Calculated properties

Within HSE06, BCaLiN₂ (space group I4̄m2, no. 119) is found to have a volume of 16 Å³/atom.

Within PET-MAD-S 1.6 (machine-learned potential), P₂Pt₁₀SnTi (space group I4/mmm, no. 139) is found to have a formation energy of -0.6 eV/atom.

Within HSE12s, gamma-manganous sulfide (space group P6₃mc, no. 186) (at 3 GPa) (remark: not the ground state) is found to have a largest spin moment on one atom of 4.552 μB. Measurements on MnS (wurtzite, P63mc) at ambient pressure find an ordered moment of 5 μB (for Mn).

chalcopyrite silver thioaluminate (+2% biaxial strain in the (100) plane, other dimensions held) was studied in B1WC, where its calculated band gap equals 2.9 eV. Measurements on unstrained AgAlS2 (I-42d) find a band gap of 3.13 eV (single crystal, room-temperature gap).